- ferrite (elemental iron): PBEsol mean atomic volume 10.8 Å³ per atom; vs observed: volume = 11.64 Å³/atom (10 K, diffraction)
- Ru$_{2}$Co$_{2}$NiSi$_{10}$ in R3m, rhombohedral: MACE-MPA-0 (machine-learned potential) mean atomic volume 13.9 Å³ per atom
- rubidium hexafluorobismuthate in R$\bar{3}$, rhombohedral: r2SCAN mean atomic volume 16.7 Å³ per atom; vs observed: volume = 16.93 Å³/atom (diffraction)
- WMoGeSi$_{3}$ in P4mm, tetragonal: MACE-MPA-0 (machine-learned potential) mean atomic volume 13.9 Å³ per atom
- Hf$_{3}$CN$_{2}$ in C2/m, monoclinic: PBEsol mean atomic volume 11.6 Å³ per atom
- Ti$_{3}$Ni$_{4}$ in R$\bar{3}$, rhombohedral: EAM (force field) mean atomic volume 13.7 Å³ per atom; vs observed: volume = 13.03 Å³/atom (293 K, diffraction)
- ZrTiN2 in P4/mmm, +0.75% biaxial strain in the (100) plane: r2SCAN mean atomic volume 11.0 Å³ per atom
- potassium cobalt trifluoride in P4/mmm, tetragonal: PBE mean atomic volume 13.8 Å³ per atom; vs observed: KCoF3 (Pm-3m): volume = 13.49 Å³/atom (diffraction)
- Sr$_{2}$HfTiO$_{6}$ in P4/mmm, tetragonal, P4/mmm-ordered, unlike-pair fraction 67%: PET-MAD-S 1.6 (machine-learned potential) mean atomic volume 12.9 Å³ per atom
- Mg$_{3}$BiPAs$_{2}$ in P$\bar{6}$m2, hexagonal, at 1 GPa: r2SCAN mean atomic volume 28.8 Å³ per atom
- In$_{2}$GaAl$_{3}$N$_{6}$ in P3m1, trigonal, at 5 GPa: PBE mean atomic volume 12.2 Å³ per atom
- RuFe$_{2}$Ni in P4/mmm, tetragonal: CHGNet 0.3.0 (machine-learned potential) mean atomic volume 12.2 Å³ per atom